Simulation summary

1. Cs4HgBi2 (space group No. 164): r2SCAN+rVV10 mean atomic volume 48.7 Å3/atom
2. NaLiH3 (space group Pm-3m): r²SCAN magnetization M 0.00 Bohr magnetons per atom
3. Fe7NiN2 (space group No. 38): r²SCAN heat of formation -0.06 eV atom⁻¹
4. Rb2SnAs2 (space group No. 72): HSEsol calculated band gap E_g 1.50 eV
5. ZrNiAl2 (space group No. 63): r²SCAN heat of formation -0.67 eV atom⁻¹
6. Ag3TeBr (space group No. 146): r2SCAN+rVV10 mean atomic volume 24.7 Å3/atom
7. Mn2O2(SO4) (space group No. 111): GGA-PBE ρ_calc 2.96 g/cm3, energy relative to competing phases 45 meV/atom, cohesive energy 4.74 eV atom⁻¹
8. HgCdP4N8 (space group P-4): HSE calculated band gap E_g 3.90 eV
9. TlCrCl3 (space group No. 87): GGA-PBE heat of formation -1.04 eV atom⁻¹
10. lithium aluminate (space group No. 129): r²SCAN mean atomic volume 8.2 Å3/atom; vs experimental value: LiAlO2 (P41212): volume = 10.43 Å³/atom (345 K, diffraction)
11. Na2CdS2 (space group No. 60), element: Na, temperature: 600, vacancies: 2: PET-MAD, by classical dynamics (remark: perhaps an upper limit) log₁₀ D*(Na) (value or upper bound, 600 K, 2% Na vacancies, uMLIP MD) -5.93 cm²/s
12. Li3Mn2SnP (space group P4mm): r²SCAN heat of formation -0.49 eV atom⁻¹